Simulation summary

We ran DFT (PBEsol) on fct CoPt (external pressure of 1.5 GPa) and found that its average volume per atom is 12.8 Å3/atom. Measurements on CoPt (P4/mmm) at ambient pressure find a volume of 13.34 Å³/atom (diffraction).
When Al2 As1 N1 (#31) is calculated with DFT-LDA, the average volume per atom is 15.0 Å3/atom.
We ran SevenNet-l3i5 (machine-learned potential) on Co1 Mn1 O6 Y2 (#187) (remark: not the ground state) and found that its average volume per atom is 12.8 Å3/atom.
We ran PBE+D3(BJ) on Mo1 S2 Se2 V1 (#156) (+3% isotropic strain within the (0001) plane) and found that its average volume per atom is 18.9 Å3/atom.
When Ba2 Ce1 Cr1 S6 (#123) is calculated with PET-OMat-S (machine-learned potential), the average volume per atom is 26.2 Å3/atom.
We ran MACE-MPA-0 (machine-learned potential) on orthorhombic LaInO3 (Pnma) and found that its average volume per atom is 14.4 Å3/atom. Experiment gives LaInO3 (Pnma) a volume of 13.97 Å³/atom (295 K, diffraction).
When CaB2CrO6 (R-3) is calculated with PBE+U, the average volume per atom is 10.5 Å3/atom.
We ran SevenNet-0 (machine-learned potential) on Hf1 N1 W1 (#157) and found that its average volume per atom is 13.8 Å3/atom.